formula & symmetry & system & functional & result & experiment \\
\hline
LaYTl2S4 & #10 & - & r2SCAN & lattice constant a 7.193 Å; lattice constant b 4.147 Å; lattice constant c 7.837 Å; density 5.704 g/cm³; mean distance to the nearest neighbour 2.911 Å; β of the conventional cell 107.7 ° & - \\
PtAl4Si & #123 & - & r2SCAN & lattice constant a 4.243 Å; lattice constant c 5.791 Å; density 5.272 g/cm³; mean distance to the nearest neighbour 2.545 Å & - \\
Sc3RuGaAl2Ge2 & #38 & - & r2SCAN & lattice constant a 4.081 Å; lattice constant b 11.49 Å; lattice constant c 6.672 Å; density 5.361 g/cm³; mean distance to the nearest neighbour 2.647 Å & - \\
CaYNO & #123 & - & HSE06 & lattice constant a 3.418 Å; lattice constant c 4.869 Å; density 4.640 g/cm³; mean distance to the nearest neighbour 2.417 Å & - \\
c-zirconium(IV) nitride & #220 & - & HSE06 & lattice constant a 6.737 Å; density 7.163 g/cm³; mean distance to the nearest neighbour 2.211 Å; shortest distance from N to its first shell of neighbours 2.211 Å; longest distance from N to its first shell of neighbours 2.633 Å & a = 6.74 Å (cubic (c-Zr3N4)), density = 7.15 g/cm³ (cubic (c-Zr3N4)) \\
Pt2Mo-type MoNi2 & - & - & r2SCAN & lattice constant a 2.596 Å; lattice constant b 3.635 Å; lattice constant c 7.638 Å; density 9.829 g/cm³; mean distance to the nearest neighbour 2.524 Å & - \\
Y2C electride & R-3m & +1.6% biaxial strain in the (0001) plane & r2SCAN & lattice constant a 3.676 Å; lattice constant c 18.27 Å; density 4.422 g/cm³; mean distance to the nearest neighbour 2.509 Å; shortest distance from C to its first shell of neighbours 2.509 Å; longest distance from C to its first shell of neighbours 2.509 Å & unstrained Y2C (R-3m): a = 3.616, c = 17.965 Å \\
Cd2Zn2S3Se & R3m & - & r2SCAN & lattice constant a 4.021 Å; lattice constant c 39.78 Å; density 4.746 g/cm³; mean distance to the nearest neighbour 2.434 Å & - \\